Calculated properties

Task: estimate the PBEsol result for Ta$_5$Au [Cmmm, no. 65].
Answer: calculated density 17.49 g/cc, E$_{compound}$ − E$_{competing}$ phases 49 meV/atom and density of states at the Fermi energy 0.90 per eV per atom

Task: estimate the r²SCAN result for orthorhombic Li$_2$NiO$_2$.
Answer: mean atomic volume 9.2 Å³ per atom
As measured, it has a volume of 9.39 Å³/atom (diffraction).